DFT results

Al$_4$Hf$_3$C$_6$ in R$\bar{3}$m, (0001) biaxial strain, ε = -0.75% | PET-OMAD-S (machine-learned potential) | strain energy E$_s$ 1.951 meV/atom | average of the two in-plane principal stresses (tension taken as positive) -3.535 GPa
Sr2ScNbO6 in I4/m, -1.5% uniaxial strain along [100] | r2SCAN | computed lowest direct band-gap energy E$_{dir}$ 3.539 eV
α-quartz SiO$_2$ | GLLB-SC (remark: doubtful) | hole eff. mass (directional harmonic avg.) 3.637 m0
AlP in P$\bar{6}$m2 | PBEsol | average volume per atom 16.4 Å³ per atom
Al2AsSb in P-4m2, on the lattice of Ga2AsSb | PBE+D3 | shear modulus (VRH average) 34.06 GPa | E$_{Hill}$ 85.61 GPa | elastic stiffness c11 110.5 GPa | elastic stiffness c12 22.30 GPa | elastic stiffness c13 43.27 GPa
ScAlGa2O6 in R3 | HSE06 | computed lowest direct band-gap energy E$_{dir}$ 5.594 eV
LiAgF$_2$ in I$\bar{4}$2d | PBE (remark: doubtful) | unit cell dimension c 8.329 Å
Ni$_3$AgIn$_6$ in P3m1, -3.6% (11$\bar{2}$0) biaxial strain, out-of-plane dimension fixed | PBEsol | electronic DOS in a window of about ±0.2 eV centered on the Fermi energy 0.247 states/eV per atom | average of the two in-plane principal stresses (tension taken as positive) -10.73 GPa
Cs$_2$TlBiBr$_6$ in Fm$\bar{3}$m, -2.4% (001) biaxial strain, out-of-plane dimension fixed | PET-OMAD-S+D3(BJ) (machine-learned potential) | strain energy E$_s$ 8.394 meV/atom | average of the two in-plane principal stresses (tension taken as positive) -1.562 GPa
Sn$_3$Ge$_4$Si$_5$ in P3m1, -1.5% (0001) biaxial strain, out-of-plane dimension fixed | GFN1-xTB (tight binding) | strain energy E$_s$ 5.331 meV/atom | average of the two in-plane principal stresses (tension taken as positive) -2.312 GPa
SnSi$_5$C$_6$ in P3m1 | SevenNet-l3i5+D3(BJ) (machine-learned potential) | average volume per atom 11.2 Å³ per atom
NaYBi$_6$ in P4/mmm | LDA | computed E$_g$ 0.00 eV
27R-SiC in R3m, +1% biaxial strain in the (0001) plane | PET-OMat-S (machine-learned potential) | average volume per atom 10.7 Å³ per atom; vs expt.: unstrained SiC (27-layer polytype, R3m): volume 10.34 Å³/atom (diffraction)
MgZr in R$\bar{3}$m | LDA | electronic DOS in a window of about ±0.2 eV centered on the Fermi energy 0.557 states/eV per atom | mean carrier speed at the Fermi energy 4.449 10⁵ m/s
rock salt MgS, uniaxially strained by -1.5% along [001], zero transverse strain | PBEsol | strain energy E$_s$ 2.010 meV/atom | uniaxial stress (tension positive) -2.528 GPa
MoC in F$\bar{4}$3m | WC+SOC | electronic DOS in a window of about ±0.2 eV centered on the Fermi energy 0.609 states/eV per atom | mean carrier speed at the Fermi energy 3.708 10⁵ m/s